DFT (r2SCAN) run on VNi2Si3 (Ibam) finished: D_calc = 5.274 g/cm³, average nearest-neighbor distance = 2.335 angstrom, lattice parameter a = 5.399 angstrom, unit-cell parameter b = 11.05 angstrom, unit-cell parameter c = 5.332 angstrom
B3LYP run on Na2ZnSiTe4 (I-4) finished: calculated band gap = 2.9 eV
revTPSS run on cadmoindite (In2CdS4) finished: heat of formation = -0.6 eV atom⁻¹
hybrid DFT (HSE06) run on orthorhombic TaW3Cu2 (Cmmm) finished: Debye temperature Θ_D from the average sound velocity = 299.3 K
PET-MAD-S 1.6 (machine-learned potential) run on tetragonal Ba3W2N6 (I4/mmm) finished: heat of formation = -1.0 eV atom⁻¹
optB86b-vdW run on trigonal Ca3CdNb2O9 (P-3m1) finished: electron band mass = 0.76 m_0
DFT (r2SCAN) run on Ti2Al2C3 (C2/m), +6.75% shear strain between [001] and [010] finished: average nearest-neighbor distance = 2.035 angstrom, shortest Ti–neighbor distance in the first coordination shell = 2.069 angstrom, longest Ti–X distance (X = first-shell neighbor) = 2.266 angstrom
DFT-PBEsol run on monoclinic Ba2InTe4 (P21/m), (001) biaxial strain, ε = +1% finished: cell volume per atom = 37 Å^3/atom
HSE06+D3(BJ) run on monoclinic Au2N2C2SO (Pm), fixed Ag2N2C2SO cell finished: calculated direct band gap = 3.385 eV
rVV10 run on C6H18N8O6Te2 (P-1) (remark: without LO-TO splitting) finished: highest optical phonon frequency at Γ = 3421 cm-1
DFT (r2SCAN) run on orthorhombic Al4N3P (Amm2) finished: bulk modulus K = 158 GPa
rVV10 run on triclinic C2H6N10O2 (P-1) (remark: without LO-TO splitting) finished: highest optical phonon frequency at Γ = 2903 cm-1
r2SCAN+D3(BJ)-ATM run on tetragonal VGeO4 (I-4) finished: heat of formation = -2.1 eV atom⁻¹
DFT (r2SCAN) run on tetragonal Au4Ge (P4/nbm) finished: cell volume per atom = 19 Å^3/atom
DFT-PBEsol run on orthorhombic Li3PO4 (Pnma), (010) biaxial strain, ε = +2% finished: lowest optical phonon frequency at Γ (imaginary shown as negative) = 85.89 cm-1
PBEsol+DMFT run on FeAs (I41md) finished: largest persistent d-electron local moment in the paramagnet = 1.212 μ_B, largest instantaneous d-electron local moment = 2.047 μ_B, quasiparticle mass enhancement = 2.617
LAK run on tetragonal Pd2Ge (P4/nmm), (001) biaxial strain, ε = +2.4% finished: electronic DOS in a window of about ±0.2 eV centered on the Fermi energy = 0.188 states/eV per atom
DFT (r2SCAN) run on Nb2TiN3 (Immm) finished: electronic DOS in a window of about ±0.2 eV centered on the Fermi energy = 0.418 states/eV per atom
rSCAN run on tetragonal MgZrHg (P4/nmm) finished: heat of formation = -0.2 eV atom⁻¹
PET-OMAD-S+D3(BJ) (machine-learned potential) run on tetragonal In4GeSb2Te (I-42m) finished: bulk modulus K = 46 GPa
TASK run on monoclinic MgAgAlTe3 (Cm) finished: reciprocal of the direction-averaged inverse hole effective mass = 0.686 m_0
DFT-PBEsol run on Ge7C (P-43m) (remark: without LO-TO splitting) finished: highest optical phonon frequency at Γ = 504 cm-1
hybrid DFT (HSE06) run on orthorhombic CuSbS2 (Pnma), under 3 GPa pressure finished: lattice parameter a = 5.951 angstrom, unit-cell parameter b = 3.743 angstrom, unit-cell parameter c = 14.25 angstrom, D_calc = 5.221 g/cm³, average nearest-neighbor distance = 2.325 angstrom; vs experiment: CuSbS2 (Pnma): a = 6.018, b = 3.796, c = 14.495 Å (diffraction, on the paper's own axes); CuSbS2 (chalcostibite, Pnma) at ambient pressure: density 4.95 g/cm³
AM05 run on zircon ScVO4 finished: calculated band gap = 2.7 eV; vs experiment: optical gap 3.49 eV (77 K, lowest band of the luminescence excitation spectrum)
DFT-PBEsol run on tetragonal Mg4Ag4Bi3Sb (I4mm) finished: calculated band gap = 0.0 eV
DFT-PBEsol run on orthorhombic Ga2AlSb2P (Imm2) finished: longitudinal sound velocity v_l (polycrystalline) = 4.785 km s⁻¹, speed of sound (shear waves, polycrystal) = 2.732 km s⁻¹, Debye temperature Θ_D from the average sound velocity = 306.7 K
PET-OMat-S (machine-learned potential) run on Co2NbGe2 (I4/mmm) (remark: without LO-TO splitting) finished: highest optical phonon frequency at Γ = 339 cm-1
PBEsol+DMFT run on tetragonal MnN (I4/mmm), +2% (100) biaxial strain, out-of-plane dimension fixed finished: largest persistent d-electron local moment in the paramagnet = 3.569 μ_B, largest instantaneous d-electron local moment = 3.770 μ_B
mBJ run on orthorhombic CdHgZn3Se5 (Imm2), +3% (001) biaxial strain, out-of-plane dimension fixed finished: electron band mass = 0.17 m_0
rev-vdW-DF2 run on trigonal CaAt2 (P-3m1) finished: reciprocal of the direction-averaged inverse hole effective mass = 0.499 m_0
vdW-DF-cx run on orthorhombic CdCoF5 (Immm), shear strain of +1.2% between the [010] and [001] directions finished: electronic DOS in a window of about ±0.2 eV centered on the Fermi energy = 0.753 states/eV per atom, spin polarization near the Fermi level = -74.32 %, maximum site-projected spin moment = 2.771 μ_B
DFT-PBEsol run on cubic Cs2AgRhCl6 (Fm-3m), fixed Rb2AgRhCl6 cell finished: calculated band gap = 0.4 eV